At the HISS level, the zirconium niobium vanadium nitride ZrNb4VN6 (No. 146) shows an average volume per atom of 10.3 Å³ per atom.
At the PBEsol level, Zn6SeTe5 (Pmm2) shows an average volume per atom of 26.9 Å³ per atom.
At the PBEsol level, GeSi3 (P2/m) shows an average volume per atom of 20.7 Å³ per atom.
According to r²SCAN, the molybdenum nitride MoN (No. 194) ((10-10)-plane biaxial strain: -1.2%) has an average volume per atom of 9.8 Å³ per atom. When unstrained MoN (P63mc) is measured, the volume is 10.01 Å³/atom (diffraction).
At the PBEsol level, half-Heusler HfIrBi shows an average volume per atom of 21.7 Å³ per atom.
According to LDA, the Ta-Pd compound TaPd2 (No. 71) ((100)-plane biaxial strain: -2.25%) has an average volume per atom of 14.6 Å³ per atom. Experiment gives unstrained TaPd2 (Immm) a volume of 15.36 Å³/atom (diffraction).
According to PET-OMat-S (machine-learned potential), Al2SiSe (No. 122) has an average volume per atom of 23.9 Å³ per atom.
According to HSE06, the hafnium zirconium nitride Hf3ZrN2 (No. 38) has an average volume per atom of 15.5 Å³ per atom.
At the PBEsol level, Cs2SrCaI6 (Fm-3m) shows an average volume per atom of 47.9 Å³ per atom.
At the r²SCAN level, Ba3PCl3 (Pm-3m) shows an average volume per atom of 37.3 Å³ per atom.
According to HSE12s+SOC, the niobium selenide Nb3Se (No. 223) has an average volume per atom of 16.6 Å³ per atom.
At the PBEsol level, spinel TiS2 shows an average volume per atom of 18.5 Å³ per atom. In the lab, TiS2 (C2/m) shows a volume of 39.12 Å³/atom (diffraction).
According to r²SCAN, the strontium tin selenide SrSn3Se4 (No. 65) has an average volume per atom of 28.4 Å³ per atom.
At the HSE06 level, BSi2As (I-42d) (+1.5% biaxial strain in the (001) plane) shows an average volume per atom of 16.5 Å³ per atom.
At the r²SCAN level, GeSn5C2 (No. 156) shows an average volume per atom of 22.8 Å³ per atom.
According to PBEsol, the rubidium cerium sulfide RbCeS2 (No. 166) (uniaxially strained by +2.4% along [1-100]) has an average volume per atom of 28.8 Å³ per atom. Experimentally, unstrained RbCeS2 (R-3m) has a volume of 29.77 Å³/atom (293 K, diffraction).